We ran PET-OMat-S (machine-learned potential) on LiMgPdCd (F4̄3m, #216) and found that its bulk elastic modulus is 65 GPa.

We ran PBE+D3 on CdZn₂S₃ (R3, #146) (biaxially strained by +2% in the (0001) plane, cell otherwise fixed) and found that its computed band gap is 1.45 eV.

We ran DFT-PBE on B₄NP₃ (Pmm2, #25) and found that its V/N is 10.2 Å³ per atom.

When ZnIn2S4 (Fd-3m) is calculated with DFT (LDA), the V/N is 20.6 Å³ per atom. Experiment gives it a volume of 21.21 Å³/atom (diffraction).

We ran HSE06@PBE on LiOH (P4/nmm, #129) (-2% isotropic strain within the (001) plane) and found that its computed band gap is 6.34 eV.

When cubic perovskite BiAlO₃ (Pm3̄m, #221) (Pm-3m starting model) is calculated with DFT-PBEsol, the ΔHf is -2.15 eV per atom.

When GaAl₂N₃ (Immm, #71) is calculated with GW (G0W0@PBE), the computed band gap is 3.82 eV. When GaAl2N3 (alloy, P63mc) is measured, the band gap is 4.87 eV (film, optical transmittance and reflectance).

When ilmenite-type MnNiO₃ (-0.8% isotropic strain within the (112̄0) plane) is calculated with DFT-PBEsol, the total magnetic moment per atom is 0.20 μB per atom. Measurements on unstrained MnNiO3 (ilmenite, R-3) find a saturation moment per atom of 0.14 μB (approximate, per formula unit).